Calculated properties

DFT (PBEsol) run on BaNi3 in P63/mmc finished: elastic constant C33 = 131.5 GPa, elastic constant C44 = 10.05 GPa, Poisson's ratio (Hill average) = 0.317
hybrid DFT (HSE06) run on (11-20) ordered Mg0.4Cd0.6S0.6Se0.4 surface in R3m, 4.1 Å thin film finished: surface energy = 0.34 J/m²
hybrid DFT (HSE06) run on Mn2Ni4Au2N in I4/mmm (remark: not the ground state) finished: density of states within about 0.4 eV of the Fermi level = 0.187 states/eV per atom, spin polarisation near the Fermi level = 11.78 %, largest spin moment on one atom = 3.719 μB
HISS run on Ba2La2CoTe2O12 in R-3 finished: computed widest gap near the Fermi level = 5.015 eV, computed gap between filled and empty levels = 5.015 eV, largest spin moment on one atom = 2.724 μB; vs experimental value: ordered moment 0.63 μB (for Co, 1.6 K, powder neutron diffraction)
hybrid DFT (HSE06) run on Nb6WC2N5 in P1, neutral Vac_Nb (site 5 of 6), vs. pure elements, 28 atoms/cell (remark: doubtful: it includes the strain energy of another functional's geometry) finished: formation energy = 5.72 eV
DFT (PBEsol) run on NbV2Mo in P4/mmm finished: density of states within about 0.2 eV of the Fermi level = 1.276 states/eV per atom, mean Fermi velocity = 4.049 10⁵ m/s, shear modulus (Hill average) = 27.13 GPa, Young's modulus (Hill average) = 78.02 GPa, elastic constant C11 = 318.5 GPa, elastic constant C12 = 166.8 GPa
DFT (PBEsol) run on PtNiCu6 in C2/m, neutral Pt_Cu (next to 8 Cu, 1 Ni and 3 Pt), simulation box of 32 atoms finished: density of states within about 0.4 eV of the Fermi level = 0.574 states/eV per atom
DFT (LDA) run on ordered Al0.75Ga0.25As in P-43m finished: volume = 22.4 Å³ per atom
PET-OMat-S (machine-learned potential) run on (010) CoAl2Si2 surface in C2/m, 7.3 Å thin film finished: surface energy = 1.24 J/m²
PET-OMAD-S (machine-learned potential) run on Ir2Co2PtAl5 in P-1, Ga_Al (next to 6 Al, 3 Co, 4 Ir and 1 Pt), sublattice concentration 1/15 finished: substitution energy = 0.83 eV
MACE-MPA-0 (machine-learned potential) run on (001) ScZrBi surface in P4/nmm, 7.9 Å thin film finished: surface energy = 0.67 J/m²
hybrid DFT (HSE06) run on La3RhAg2In3 in P-62m (remark: doubtful: it includes the strain energy of another functional's geometry) finished: formation energy = -0.61 eV per atom